At the HSE06 hybrid DFT level, YPtAs (P6_3/mmc) shows a density of states within about 0.4 eV of the Fermi energy of 0.200 states/eV per atom.
According to r2SCAN meta-GGA, a (11-20) slab of HfWN (P3m1) (film thickness 6.2 Å) has a surface formation energy of 2.46 J/m².
At the PBEsol+DMFT level, Mg2MnRh3 (P4/mmm) shows a largest long-lived d-shell local moment in the paramagnetic state of 3.749 μB and a maximum short-time (τ = 0) d-shell moment of 3.887 μB.
According to GAM, a Cs atom occupying a K lattice site in KNp2Se6 (Immm) (1 out of 4) has a density of states within about 0.4 eV of the Fermi energy of 1.095 states/eV per atom, a spin polarization around the Fermi energy of 90.05 %, a net μ_spin per cell of 26 μB and a max. atomic spin moment ms of 3.645 μB.
According to DFT (PBEsol), a Re atom occupying a Ti lattice site in ilmenite NiTiO3 (1 out of 8) (remark: not the ground state; doubtful) has an a-axis length of 5.001 Å, a cell parameter along the c axis of 13.63 Å, an average of the 6 shortest interatomic distances from the doping site of 1.965 Å and a change in average atomic volume of 0.566 %.
According to rVV10, an As atom occupying a Se lattice site in ZrPtS2Se2 (P-3m1) (1 out of 8) has a density of states within about 0.4 eV of the Fermi energy of 0.368 states/eV per atom.
At the PBEsol+DMFT level, Y3RuO6 (R-3) shows a largest long-lived d-shell local moment in the paramagnetic state of 1.797 μB and a maximum short-time (τ = 0) d-shell moment of 2.113 μB.
According to rVV10, Nb2WVS8 (Pmm2) has a ΔEf of -1.05 eV/atom.
At the r2SCAN meta-GGA level, B27 FeB shows a density of states within about 0.2 eV of the Fermi energy of 0.592 states/eV per atom, a spin polarization around the Fermi energy of -35.96 % and a max. atomic spin moment ms of 1.959 μB. Experimentally, it has an ordered moment of 1.1 μB (for Fe, 4 K, magnetisation).
According to rev-vdW-DF2+SOC, UNi2P2 (I4/mmm) has a density of states within about 0.4 eV of the Fermi energy of 1.319 states/eV per atom, a max. atomic spin moment ms of 1.178 μB and a magnitude of the largest atomic orbital magnetic moment of 1.377 μB.
At the r2SCAN meta-GGA level, a B atom occupying a N lattice site (next to 4 Cr, 1 Ti and 1 Zr) in CrTiZrN3 (I4mm) (1 out of 15) shows a density of states within about 0.4 eV of the Fermi energy of 0.330 states/eV per atom, a spin polarization around the Fermi energy of -0.82 %, a net μ_spin per cell of 10.78 μB and a max. atomic spin moment ms of 2.769 μB.
According to DFT-LDA, a (100) slab of Cd5S3Se2 (Immm) (film thickness 7.7 Å) (remark: doubtful: it includes the strain energy of another functional's geometry) has a surface formation energy of 0.70 J/m².
According to SevenNet-l3i5 (machine-learned potential), a Sn atom occupying a Bi lattice site in Na2YBiTe4 (P2/m) (1 out of 4) has a substitution energy E_sub of 0.10 eV.
At the SCAN+rVV10 level, a (101) slab of KMnCl3 (P4/mbm) (film thickness 8.1 Å) (remark: not the ground state) shows a conduction band minimum below the vacuum level of 3.36 eV.
At the HSE06 hybrid DFT level, a (100) surface slab of Mg2ScSn3 (t_film ≈ 9 Å, surface ∥ parent {110}_tet) shows a density of states within about 0.2 eV of the Fermi energy of 0.455 states/eV per atom.
According to r2SCAN meta-GGA, a Pt atom occupying a Pd lattice site in a sheet of FePd2O6 (1 out of 8) (remark: doubtful: the cells may be in different spin or electronic states, so their differences needn't come from the stated change) has a substitution energy E_sub of -0.90 eV.
At the r2SCAN meta-GGA level, La4SbSe3 (Pmmm) shows an a-axis length of 4.407 Å, a lattice parameter b of 6.236 Å and a cell parameter along the c axis of 8.800 Å.
At the r2SCAN meta-GGA level, Ti2Ga (Cmcm) shows a ΔEf of -0.40 eV/atom. In the lab, Ti2Ga (P63/mmc) shows a formation enthalpy of -117 kJ/mol (powder, 298 K, direct synthesis calorimetry).
At the rVV10 level, In substituting for Al (3-fold site) in IrAl3 (P63/mmc) (16.7% In) shows a density of states within about 0.4 eV of the Fermi energy of 0.268 states/eV per atom.
At the r²SCAN+rVV10 level, BaLa2Mn2O7 (I4/mmm) shows a density of states within about 0.4 eV of the Fermi energy of 0.086 states/eV per atom, a spin polarization around the Fermi energy of 99.66 % and a max. atomic spin moment ms of 3.537 μB.
At the MACE-MPA-0 (machine-learned potential) level, a (11-20) slab of BaCoF6 (R-3m) (film thickness 3.6 Å) shows a surface formation energy of 0.21 J/m².
At the TM level, a nanosheet of ZnTeMoO6 (P2_12_12) (number of layers: 2) shows a conduction band minimum below the vacuum level of 4.67 eV.
According to r2SCAN meta-GGA, the (101) surface of Fe5Co4Pd (P4/m) (10.4 Å film) has a WF of 4.13 eV.
According to HSE06 hybrid DFT, a Te atom occupying a Br lattice site (site 1 of 2) in Na2CaGeBr6 (R3) (1 out of 18) has a calculated largest eigenvalue gap in the neighborhood of the Fermi level of 2.443 eV, a calculated gap between the highest occupied and lowest unoccupied levels of 1.298 eV, a net μ_spin per cell of 1 μB and a max. atomic spin moment ms of 0.551 μB.
At the WC level, Rb4TeSSe4 (Cm) (remark: doubtful: it includes the strain energy of another functional's geometry) shows a ΔEf of -0.78 eV/atom.
According to DFT (PBEsol), the (110) surface of Rb2TeSe2 (Cmc21) (6.3 Å film) has a surface formation energy of 0.22 J/m².
According to r²SCAN+SOC, GaSb (R-3m) (remark: doubtful: the gap is so narrow that the bands may be crossed or inverted) has a calculated energy band gap of 0.05 eV. When GaSb (zinc blende, F-43m) is measured, the band gap is 0.72 eV (300 K, optical absorption).
At the HSEsol level, a nanosheet of H3OBr (R3m) (number of layers: 3) shows a calculated energy band gap of 5.17 eV.
At the PET-OMat-S (machine-learned potential) level, a neutral Fe vacancy in FeCoGa (I4mm) (pure-element reservoirs, 27-atom supercell) shows a formation energy E_f of 0.95 eV.
According to r2SCAN meta-GGA, a (001) slab of Y5Ir2 (C2/c) (film thickness 10.6 Å) has a WF of 3.16 eV.
According to r²SCAN+SOC, a Zr atom occupying a W lattice site in WPt2 (Immm) (1 out of 9) has a density of states within about 0.4 eV of the Fermi energy of 0.480 states/eV per atom.
According to PET-OMAD-S (machine-learned potential), a neutral La vacancy in La3Y5S8 (R-3m) (32-atom cell, from the pure elements) has a formation energy E_f of 1.53 eV.